{"compound": "ZrTi5N6", "space_group": "C2/m", "method": "PBEsol", "lowest zone-center optical phonon frequency (negative if imaginary) [cm^-1]": 165.9}
{"compound": "rhombohedral CdZnSeTe", "space_group": "R3m", "method": "Stillinger-Weber (force field)", "volume [Å3/atom]": 28.1}
{"compound": "Mg2Zn2S3Se", "space_group": "P3m1", "system": "(11-20) surface, 3.9 Å film", "method": "r2SCAN", "average nearest-neighbor distance ⟨dNN⟩ [angstrom]": 2.305, "vertical distance between the film's topmost and bottommost nuclei [angstrom]": 2.517, "shortest interatomic contact [angstrom]": 2.247}
{"compound": "GaNi2Al", "space_group": "Fm-3m", "system": "neutral Al-on-Ni antisite, 32-atom cell", "method": "rVV10", "density of states N(E) averaged over approximately EF ± 0.4 eV [states/eV per atom]": 0.391}
{"compound": "LiBiCl4", "space_group": "C2/m", "system": "sheet, 1 layer", "method": "SevenNet-l3i5+D3(BJ) (machine-learned potential)", "cleavage energy [J/m^2]": 0.17}
{"compound": "TiMo", "space_group": "Cmmm", "system": "(010) surface, 11.5 Å film", "method": "LDA", "calculated bandgap [eV]": 0.00}
{"compound": "ZnCdGaAl3O8", "space_group": "R3m", "system": "neutral O vacancy (next to 3 Al and 1 Zn), 28-atom cell, from the pure elements", "method": "SevenNet-0 (machine-learned potential)", "ΔEf [eV]": 6.65}
{"compound": "orthorhombic BaPbTi2O6", "space_group": "Pmm2", "method": "PBE0", "calculated bandgap [eV]": 4.32}
{"compound": "hexagonal Ni4InSb(11-20)", "space_group": "P-6m2", "system": "4.3 Å thick film", "method": "PBE", "average nearest-neighbor distance ⟨dNN⟩ [angstrom]": 2.530, "vertical distance between the film's topmost and bottommost nuclei [angstrom]": 3.021, "shortest interatomic contact [angstrom]": 2.505}
{"compound": "trigonal TiHfSe4", "space_group": "P-3m1", "method": "r2SCAN+rVV10", "density of states N(E) averaged over approximately EF ± 0.4 eV [states/eV per atom]": 0.169}
{"compound": "L12 HfRh3(111)", "system": "9.1 Å thick film", "method": "PBE", "surface formation energy [J/m^2]": 2.10}
{"compound": "MoSSe", "space_group": "P-3m1", "system": "sheet, 1 layer", "method": "LDA", "calculated bandgap [eV]": 1.68, "experiment": "MoSSe (P3m1): band gap 1.96 eV (film, 1 layer, 13 K, scanning tunnelling spectroscopy)"}